Task: estimate the PET-MAD-S 1.6 (machine-learned potential) result for GeSi3 (P2/m) (+2.4% biaxial strain in the (001) plane, other dimensions held) (remark: without LO-TO splitting).
Answer: highest Γ-point phonon frequency 475 cm-1
Experiment gives Si0.75Ge0.25 (diamond-type random alloy, Fd-3m) a highest zone-centre phonon of 502 cm⁻¹ (film, 300 K, Raman scattering).

Task: estimate the PBE+D3(BJ) result for the indium gallium zinc oxide InGaZnO<sub>4</sub> (R3m) (ε<sub>biax</sub> = -1.5% in the (0001) plane).
Answer: calculated bandgap energy 1.1 eV
When unstrained InGaZnO4 (R-3m) is measured, the band gap is 3.27 eV (powder, optical gap).

Q: What does PBEsol give for Pt2GeSi (P21)?
A: The mass density is 13.18 g/cm3, the average nearest-neighbor distance ⟨d<sub>NN</sub>⟩ is 2.434 Å, the lattice parameter along the a axis is 4.914 Å, the cell parameter along the b axis is 4.633 Å, the cell length c is 5.935 Å and the ∠(a, c) of the conventional cell is 113.7 degrees.

Task: estimate the SevenNet-l3i5 (machine-learned potential) result for In10SbP3As6 (P1) (+3% shear strain between [001] and [100]).
Answer: strain energy 2.309 meV per atom and tangential stress 0.845 GPa

Q: What does PBEsol give for Nb2RuCu (P4/mmm) (-1% uniaxial strain along [001])?
A: The electronic DOS in a window of about ±0.2 eV centered on the Fermi energy is 0.798 states/eV per atom, the mean carrier speed at the Fermi energy is 3.156 10⁵ m/s, the strain energy is 0.390 meV per atom and the uniaxial stress σ (positive in tension) is -1.024 GPa.

Q: What does PBEsol give for the manganese cadmium zinc oxide MnCd<sub>2</sub>ZnO<sub>4</sub> (P3m1)?
A: The heat of formation is -1.2 eV per atom.

Task: estimate the HSE06@PBE result for Li2SnN2 (P-3m1) (+0.5% uniaxial strain along [0001]).
Answer: calculated smallest valence-to-conduction band gap at the same k-point 3.328 eV

Task: estimate the r2SCAN result for LaIrSi3 (I4mm) (-2.25% biaxial strain in the (110) plane).
Answer: electronic DOS in a window of about ±0.2 eV centered on the Fermi energy 0.305 states/eV per atom, strain energy 14.74 meV per atom and average in-plane stress (σ<sub>xx</sub> + σ<sub>yy</sub>)/2 (tensile > 0) -5.788 GPa

Q: What does PBE+U give for TlMnHf2F11 (C2/m)?
A: The heat of formation is -3.7 eV per atom.

Task: estimate the LAK result for C<sub>2</sub>Hf<sub>3</sub>N<sub>3</sub>Zr<sub>2</sub> (Cm) (ε<sub>biax</sub> = -1.5% in the (100) plane).
Answer: electronic DOS in a window of about ±0.2 eV centered on the Fermi energy 0.217 states/eV per atom

Q: What does SevenNet-l3i5 (machine-learned potential) give for intermetallic AuCdSn<sub>2</sub> (P-6m2) (ε_[11-20] = +1.2%, uniaxial)?
A: The strain energy is 0.171 meV per atom and the uniaxial stress σ (positive in tension) is 0.179 GPa.

Task: estimate the AM05 result for ordered In<sub>0.5</sub>Al<sub>0.5</sub>N (Pna2<sub>1</sub>) (remark: doubtful: it includes the strain energy of another functional's geometry).
Answer: total-energy difference E − E_Cm -58.28 meV per atom

Task: estimate the PBE result for K2AgMnF6 (Fm-3m, #225).
Answer: electronic DOS in a window of about ±0.2 eV centered on the Fermi energy 0.224 states/eV per atom, spin polarization near the Fermi level 100 % and largest local spin magnetic moment μ<sub>spin</sub> 3.771 Bohr magnetons

Q: What does PBE give for Zn2SeTe (R3m)?
A: The conduction-band effective mass is 0.08 m0.

Task: estimate the PBEsol result for intermetallic CoGaAl (F-43m).
Answer: bulk modulus B<sub>0</sub> 130 GPa

Task: estimate the PBEsol result for ε-TiH2 (I4/mmm).
Answer: lowest optical phonon frequency at Γ (imaginary shown as negative) 1144 cm-1

Q: What does WC give for BrCl<sub>2</sub>K<sub>3</sub> (Immm)?
A: The V/N is 33 Å^3/atom.

Q: What does PBEsol give for CdZnS2 (P3m1) (-3.6% uniaxial strain along [0001])?
A: The strain energy is 8.712 meV per atom and the uniaxial stress σ (positive in tension) is -3.333 GPa.

Q: What does HSE06@PBE give for Pb2GaNbO6 (P4/mmm) (on the lattice of Pb2InNbO6)?
A: The calculated bandgap energy is 3.2 eV.

Q: What does PBEsol give for B2 NiSi?
A: The electronic DOS in a window of about ±0.2 eV centered on the Fermi energy is 0.319 states/eV per atom and the mean carrier speed at the Fermi energy is 6.869 10⁵ m/s.

Task: estimate the WC result for intermetallic TiWRu<sub>2</sub> (P4/mmm).
Answer: V/N 14 Å^3/atom

Q: What does r2SCAN give for intermetallic AuHg<sub>3</sub> (Pm-3n) (remark: doubtful)?
A: The electronic DOS in a window of about ±0.2 eV centered on the Fermi energy is 0.315 states/eV per atom.

Task: estimate the rev-vdW-DF2 result for a sheet of MoSe2.
Answer: average in-plane Young's modulus of the sheet 105.5 N/m

Task: estimate the rigid-ion Morse (force field) result for clinoenstatite (MgO<sub>3</sub>Si) (P2<sub>1</sub>/c).
Answer: V/N 11 Å^3/atom
In the lab, MgO3Si (P21/c) shows a volume of 10.61 Å³/atom (diffraction).